We ran PBEsol+DMFT at 600 K with a fixed double counting, paramagnetic on hafnium vanadium carbide (HfV2C) [I4/mmm, tetragonal] (double counting: fixed, bands: pbesol, kelvin: 600) and found that its paramagnetic DMFT band gap is 0.0 eV, its m*/m_DFT from DMFT is 1.37, its electronic specific heat coefficient γ per formula unit from dynamical mean-field theory is 12.9 mJ/(mol K²), its DMFT long-time local moment along one axis in the paramagnetic state, maximum over sites is 0.40 μB and its max. local √⟨m_z²⟩ (DMFT) is 1.90 μB.

When lanthanum palladium antimonide (LaPdSb) [F-43m, cubic] (type: ZrBeSi) is calculated with the RPA on a second structure type (on r2SCAN's orbitals), the relative energy of the ZrBeSi-type phase in the random-phase approximation is -17 meV atom⁻¹.

When B [Pnnm] is calculated with r2SCAN, the theoretical energy gap is 1.6 eV. In experiments on it, the band gap is 2.1 eV (near-infrared and optical absorption edge).

When Al2VBO6 [Pnma] is calculated with r2SCAN+U, the total magnetic moment per atom is 0.0 μB/atom.

We ran HSE06 on LiBaLa5Mo2Tc3O18 [P1, triclinic] and found that its formation enthalpy is -2.6 eV/atom.

We ran r2SCAN on TaMoFe4 intermetallic [P63mc, hexagonal] and found that its bulk modulus K is 197 GPa.

We ran r2SCAN on AgScF6 [Fm-3m] and found that its formation enthalpy is -2.6 eV/atom.

We ran r2SCAN on Cu4AlB [Aem2] (no spin) and found that its formation enthalpy is 0.1 eV/atom.